DFT results

Ti5Ni7 (P-3m1, no. 164), aluminum incorporated on the nickel sublattice (Al_Ni) (12-fold site), substitution level 1/21
functional: PET-OMat-S (machine-learned potential)
substitution energy: -0.34 eV

LaPdAg2In4 (R-3m, no. 166)
functional: MACE-MPA-0 (machine-learned potential)
lowest optical phonon at the zone centre (negative if imaginary): 44.80 cm⁻¹

CsTiSeS2 (P-1, no. 2), (110) surface, film thickness 3.4 Å
functional: HSEsol
remark: doubtful: the k-mesh, or the interpolation on it, may be too coarse
electron affinity: 3.21 eV

TiFeSi (P-62m)
functional: PBEsol+DMFT
largest lasting moment of a d shell in the paramagnet: 0.714 μB
largest instantaneous moment of a d shell: 1.812 μB

NbCoNi3Ag (R3m, no. 160)
functional: HSE06 hybrid DFT
density of states within about 0.4 eV of the Fermi level: 0.438 states/eV per atom

LaAlGe2 (Cmcm), (001) surface, 7.1 Å film
functional: BEEF-vdW
remark: doubtful
density of states within about 0.2 eV of the Fermi level: 0.403 states/eV per atom

Ca2LaSbO6 (P21/c, no. 14)
functional: HSE06 hybrid DFT
volume: 14.0 Å³/atom

Hf3Zr2Mn (Cmmm), (100) surface, 9.7 Å film
functional: TM
theoretical band gap: 0.00 eV

Ag8Sn3 (C2/m, no. 12), aluminum incorporated on the tin sublattice (Al_Sn) (next to 11 Ag and 1 Sn), substitution level 1/9
functional: r2SCAN meta-GGA
lattice constant a: 9.423 Å
lattice constant b: 4.208 Å
lattice constant c: 10.80 Å
mean distance from the doped site to its 12 nearest neighbours: 2.926 Å
change in volume per atom: -1.480 %

AgIn (P6/mmm, no. 191), (10-10) surface, film thickness 8.2 Å
functional: r2SCAN meta-GGA
mean distance to the nearest neighbour: 2.856 Å
distance between the film's outermost nuclei: 6.027 Å
shortest distance between two atoms: 2.832 Å

AgGa4Al3 (C2/m)
functional: r2SCAN meta-GGA
energy of formation: 0.10 eV/atom

MnAsSe (P21/c, no. 14)
functional: DFT-LDA
net moment: 0.30 μB/atom

Mo3B2 (P4/mbm), Co substituting for Mo (12-fold site), 1 in 18
functional: rMS-RPBEl
remark: doubtful: it includes the strain energy of another functional's geometry
substitution energy: -0.09 eV

InAlPSb (R3m, no. 160), (11-20) surface, film thickness 4.2 Å
functional: HSE06 hybrid DFT
remark: doubtful: it includes the strain energy of another functional's geometry
surface energy: 0.32 J/m2

TaRuCoZn (F-43m, no. 216), (110) surface, film thickness 8.5 Å
functional: r2SCAN meta-GGA
density of states within about 0.2 eV of the Fermi level: 0.619 states/eV per atom

ZrNi2Al5 (I4/mmm), (100) surface, 6.0 Å film
functional: SG4
remark: doubtful: the k-mesh, or the interpolation on it, may be too coarse
work function: 4.37 eV

In4P2AsSb (P-4m2, no. 115), neutral phosphorus-on-antimony antisite defect (P_Sb), 32-atom supercell
functional: HSE06 hybrid DFT
theoretical widest gap near the Fermi level: 0.449 eV
theoretical gap between filled and empty levels: 0.449 eV

Ba2TbNbO6 (I4/m, no. 87)
functional: DFT (PBEsol)
volume: 14.9 Å³/atom
experimental value: volume = 15.19 Å³/atom (diffraction)

Ni2BiSbAs2 (P21, no. 4)
functional: MS-PBEl
density of states within about 0.4 eV of the Fermi level: 0.397 states/eV per atom

V5Cr4 (I4/mmm, no. 139), (110) surface, film thickness 18.4 Å
functional: HSEsol
density of states within about 0.2 eV of the Fermi level: 0.686 states/eV per atom

RbBrF2 (R-3m), (11-20) surface, 9.1 Å film
functional: optB88-vdW
electron affinity: 3.15 eV

K2AuSb (Cmcm, no. 63), neutral gold-on-potassium antisite defect (Au_K), 32-atom supercell
functional: DD-r2SCANH
theoretical widest gap near the Fermi level: 1.847 eV
theoretical gap between filled and empty levels: 1.847 eV

alpha-VIr (Cmmm, no. 65)
functional: HSE06 hybrid DFT
density of states within about 0.4 eV of the Fermi level: 0.188 states/eV per atom

CmO2 (Fm-3m, no. 225), nitrogen incorporated on the oxygen sublattice (N_O), substitution level 1/16
functional: DFT (PBEsol)
net spin moment of the cell: 47 μB
largest spin moment on one atom: 5.722 μB

InAu2Sb (P4/mmm, no. 123), (110) surface, film thickness 11.2 Å
functional: MS-B86bl
remark: doubtful: it includes the strain energy of another functional's geometry
surface energy: 0.38 J/m2

α-SnS (Pnma), Mo substituting for Sn, 1 in 16
functional: DFT (PBEsol)
remark: doubtful: it relaxed to a cell whose proportions differ from the given one's by over 8%
net spin moment of the cell: 2.778 μB
largest spin moment on one atom: 1.667 μB

V2Mo (I4/mmm, no. 139), (110) surface, film thickness 8.5 Å
functional: DFT-LDA
density of states within about 0.2 eV of the Fermi level: 1.126 states/eV per atom

Pd4Cu5 (I4/mmm, no. 139), (110) surface, film thickness 17.0 Å
functional: DFT (PBEsol)
density of states within about 0.2 eV of the Fermi level: 0.597 states/eV per atom

ramsdellite-type TiO2, platinum incorporated on the titanium sublattice (Pt_Ti), substitution level 1/8
functional: AM05
remark: doubtful: it includes the strain energy of another functional's geometry
substitution energy: 7.78 eV

FeCo4Ni4 (I4/mmm, no. 139)
functional: PBEsol+DMFT
theoretical band gap: 0.00 eV

MnNi5P (P4/mmm, no. 123), neutral interstitial nickel (Ni_i), 28-atom supercell
functional: r2SCAN meta-GGA
remark: doubtful
density of states within about 0.4 eV of the Fermi level: 0.618 states/eV per atom
spin polarisation near the Fermi level: 9.71 %
net spin moment of the cell: 17.41 μB
largest spin moment on one atom: 3.838 μB

NiAl4 (I4/mmm, no. 139), neutral nickel-on-aluminum antisite defect (Ni_Al) (13-fold site), 45-atom supercell
functional: DFT-LDA
density of states within about 0.4 eV of the Fermi level: 0.388 states/eV per atom